According to GFN1-xTB (tight binding), h-BN in P63/mmc (at 4.5 GPa) has a volume per atom of 7.9 Å³ per atom. Experiment gives BN (P63/mmc) at ambient pressure a volume of 9.04 Å³/atom (diffraction).
According to PBE, Sb2GaPAs2 in Immm (at 2 GPa) has a volume per atom of 22.2 Å³ per atom.
According to PBE+D3(BJ), Cd2PI in R3m (-0.75% biaxial strain in the (0001) plane) has a volume per atom of 30.8 Å³ per atom.
At the PBEsol level, gamma′-Ni4N shows a volume per atom of 9.9 Å³ per atom.
According to PET-OMat-S (machine-learned potential), Sc2BiFeO6 in R3 (+3% biaxial strain in the (11-20) plane) has a volume per atom of 12.9 Å³ per atom.
According to PET-OMat-S (machine-learned potential), sulvanite-type Cu3TaSe4 has a volume per atom of 23.3 Å³ per atom.
According to PBEsol, MgInAlO4 in R3m (-1.2% uniaxial strain along [0001]) has a volume per atom of 11.1 Å³ per atom.
At the PET-OMat-S (machine-learned potential) level, LaAlGe in I41md (+1.5% uniaxial strain along [110]) shows a volume per atom of 23.9 Å³ per atom. In the lab, unstrained LaAlGe (I41md) shows a volume of 23.23 Å³/atom (diffraction).
According to PET-OMat-S+D3(BJ) (machine-learned potential), Rb2Ni3S4 in Fmmm (-0.75% uniaxial strain along [010]) has a volume per atom of 21.2 Å³ per atom.
At the PET-OMat-S (machine-learned potential) level, L12 LaPd3 shows a volume per atom of 18.9 Å³ per atom. Experiment gives it a volume of 18.85 Å³/atom (diffraction).
According to revPBE, rock-salt TaN has a volume per atom of 10.9 Å³ per atom. Measurements on TaN (P6/mmm) find a volume of 11.31 Å³/atom (diffraction).
According to PBE+D3(BJ), argutite (GeO2) (at 8 GPa) has a volume per atom of 9.3 Å³ per atom. When GeO2 (P42/mnm) at ambient pressure is measured, the volume is 9.20 Å³/atom (diffraction).
According to PBE, A-type Y2O3 (+0.5% biaxial strain in the (0001) plane) has a volume per atom of 13.8 Å³ per atom. In experiments on unstrained Y2O3 (Ia-3), the volume is 14.91 Å³/atom (diffraction).
At the MACE-MPA-0 (machine-learned potential) level, VAlO3 in R32 (+2% uniaxial strain along [11-20]) shows a volume per atom of 9.7 Å³ per atom.
According to SevenNet-l3i5 (machine-learned potential), Ba2ZrPbO6 in P4/mmm (-1.2% biaxial strain in the (001) plane) has a volume per atom of 15.6 Å³ per atom.
At the PW91 level, ordered Hg0.5Zn0.5S in P3m1 (-0.8% uniaxial strain along [0001]) shows a volume per atom of 23.0 Å³ per atom.
According to PBEsol, GaScAl2O6 in R3 (-2.25% biaxial strain in the (0001) plane) has a volume per atom of 9.3 Å³ per atom.
According to MACE-MPA-0 (machine-learned potential), Pb2CGe in P-4m2 has a volume per atom of 25.0 Å³ per atom.
At the PET-OMat-S (machine-learned potential) level, ordered Sn0.75Ge0.25O2 in Immm shows a volume per atom of 11.9 Å³ per atom.
According to rSCAN, hcp Ru (at 12 GPa) has a volume per atom of 13.1 Å³ per atom. Experiment gives Ru (P63/mmc) at ambient pressure a volume of 13.55 Å³/atom (diffraction).
According to SevenNet-0 (machine-learned potential), ordered Sn0.25Ge0.75O2 in Cmmm has a volume per atom of 10.4 Å³ per atom.
According to PET-OMat-S (machine-learned potential), MgAuZn2 in Fm-3m has a volume per atom of 16.3 Å³ per atom.
At the PET-OMAD-S+D3(BJ) (machine-learned potential) level, CdBrI in P-4m2 shows a volume per atom of 33.5 Å³ per atom.
According to SevenNet-l3i5 (machine-learned potential), Sc2MgO4 in R3m (at 5 GPa) has a volume per atom of 12.1 Å³ per atom.
According to PBE, CoNi2TeO6 in R3 (+3% biaxial strain in the (0001) plane) has a volume per atom of 11.1 Å³ per atom.
At the PBE level, cubic Laves phase MgCu2 shows a volume per atom of 14.5 Å³ per atom. Measurements on it find a volume of 14.42 Å³/atom (diffraction).
According to PBE, rhombohedral BiFeO3 has a volume per atom of 12.8 Å³ per atom. As measured, it has a volume of 12.48 Å³/atom (diffraction).
According to LDA, La2Ag2Hf3O10 in I4/mmm has a volume per atom of 13.5 Å³ per atom.
At the PBEsol level, rock-salt TiN (-0.8% uniaxial strain along [001]) shows a volume per atom of 9.3 Å³ per atom. As measured, unstrained TiN (Fm-3m) has a volume of 9.49 Å³/atom (diffraction).
At the PET-OMat-S (machine-learned potential) level, VFeNiSi in I-4m2 (at 12 GPa) shows a volume per atom of 10.9 Å³ per atom.
At the MACE-MPA-0 (machine-learned potential) level, RhNiCuAl in P4mm (remark: doubtful: it relaxed to a cell whose proportions differ from the given one's by over 8%) shows a volume per atom of 12.7 Å³ per atom.
At the SCAN level, zinc-blende CdTe in F-43m (-1% uniaxial strain along [001]) shows a volume per atom of 34.4 Å³ per atom. As measured, unstrained CdTe (F-43m) has a volume of 34.01 Å³/atom (diffraction).